Within revPBE+D3(BJ), tetragonal AuIn (P4/mmm, tetragonal) (+3% axial strain in the [001] direction) is found to have a near-Fermi-level density of states (DOS, window half-width ≈ 0.2 eV) of 0.288 states/eV per atom, a ΔE vs. the undeformed cell of 6.449 meV per atom and a uniaxial stress (+ tensile, − compressive) of 2.733 GPa. Within DFT (PBEsol), ilmenite CdTiO₃ (+2% (0001) biaxial strain) is found to have an ε_zz (z normal to the (0001) plane) of -1.982 %. rhombohedral Nb₃WMo₃ (R3m, rhombohedral) (+3% (0001) biaxial strain) was studied in DFT-LDA, where its near-Fermi-level density of states (DOS, window half-width ≈ 0.2 eV) equals 0.794 states/eV per atom. Within DFT (PBEsol), fcc Al (-2% axial strain in the [111] direction) is found to have an average volume per atom of 16.0 Å³ per atom. Experiment gives unstrained Al (Fm-3m) a volume of 16.41 Å³/atom (diffraction).